Calculated properties

| formula | symmetry | case | measured | theory | remark | calculated smallest valence-to-conduction band gap at the same k-point [eV] |
|---|---|---|---|---|---|---|
| orthorhombic ordered Cd0.25Zn0.75O | #38 | - | Cd0.25Zn0.75O (alloy, P63mc): band gap 2.46 eV (film, near-band-edge luminescence) | evGW@r2SCAN | - | 2.132 |
| tetragonal SiO2 | #87 | - | SiO2 (P42/mnm): optical gap 8.75 eV (single crystal, 290 K, optical absorption threshold) | hybrid DFT (HSE06) | - | 8.605 |
| orthorhombic ordered Al0.8Ga0.2N | #71 | - | - | DFT (r2SCAN) | - | 4.165 |
| MgCdTe2 | P-4m2 | +1.2% biaxial strain in the (001) plane | - | GW (G₀W₀@r2SCAN) | - | 2.623 |
| rhombohedral Ba2NBr | #166 | - | - | hybrid DFT (HSE06) | - | 1.904 |
| trigonal GaAl2N3 | #164 | at 8 GPa | GaAl2N3 (alloy, P63mc): band gap 4.87 eV (film, optical transmittance and reflectance) | DSH | - | 6.479 |
| tetragonal ordered LiI0.25Cl0.25Br0.5 | #82 | - | - | DFT (r2SCAN) | - | 5.191 |
| tetragonal Li2NaTaS4 | #111 | +4.5% biaxial strain in the (001) plane, other dimensions held | - | PBEsol0 | - | 5.061 |
| tetragonal ordered BeS0.5Se0.5 | #115 | at 2 GPa | - | hybrid DFT (HSE06) | - | 3.577 |
| monoclinic YInSc2Al2N6 | #8 | - | - | DFT-LDA | - | 1.432 |
| monoclinic SrAl4S7 | #15 | -1% uniaxial strain along [010] | - | LMBJ | - | 3.997 |
| monoclinic ordered NaGaTe0.5Se1.5 | #5 | - | - | mTASK | - | 3.599 |
| cubic Sr6ZrO8 | #225 | +3% uniaxial strain along [111] | - | CAM-B3LYP | - | 8.207 |
| orthorhombic ordered Cs0.5Rb0.5LiZnO2 | #21 | +1% uniaxial strain along [001] | - | DSH | - | 5.792 |
| CdAl4P4Te | R3m | on the lattice of CdAl4P4Se | - | DFT (PBEsol) | doubtful: the gap is so narrow that the bands may be crossed or inverted | 0.932 |
| MgAl2O4 spinel | #227 | -4.5% uniaxial strain along [111] | - | MGGAC | - | 6.550 |
| monoclinic Sr2LaNbO6 | #12 | - | - | SCAN0 | - | 6.031 |
| triclinic MgCdZnSe3 | #1 | - | - | hybrid DFT (HSE06) | - | 2.511 |
| tetragonal RuO4 | #121 | at 6 GPa | - | DFT-LDA | - | 1.901 |
| AgSbO3 | C2/m | - | AgSbO3 (Fd-3m): optical gap 2.3 eV (at room temperature, by spectroscopic ellipsometry, on a polished pressed pellet) | DFT (PBEsol) | doubtful: the gap is so narrow that the bands may be crossed or inverted | 0.101 |
| tetragonal ordered Mg0.5Zn0.5SiN2 | #82 | - | - | GW (G₀W₀@HSE06) | - | 5.265 |
| CsRbI2 | P4/mmm | - | - | hybrid DFT (HSE06) | - | 4.765 |
| NaAuBaSe2 | P2/c | - | - | hybrid DFT (HSE06) | - | 3.270 |
| tetragonal MgTeO4 | #82 | - | - | HSEsol | - | 5.093 |
| hexagonal Mg4Nb2O9 | #176 | - | - | hybrid DFT (HSE06) | - | 5.594 |
| rhombohedral NaAlS2 | #166 | - | - | r2SCAN+D3(BJ) | - | 3.705 |
| hexagonal GaSe | #194 | on the lattice of GaS | unstrained GaSe (P63/mmc): smallest direct gap 1.97 eV (powder, diffuse reflectance) | LDA (VWN) | - | 1.496 |
| CuAl3As2Se2 | P-4m2 | - | - | N12-SX | - | 2.058 |
| rhombohedral ordered PbSnSe0.5Te1.5 | #166 | - | - | hybrid DFT (HSE06) | - | 0.564 |
| trigonal LaSnSbO6 | #149 | - | - | DD-RSH-CAM | - | 6.747 |
| CdCN2 | R-3m | -0.8% biaxial strain in the (11-20) plane | - | DD-RSH-CAM | - | 4.434 |
| rhombohedral ordered In0.5Ga0.5P0.25As0.75 | #160 | at 1 GPa | - | DFT (r2SCAN) | - | 0.277 |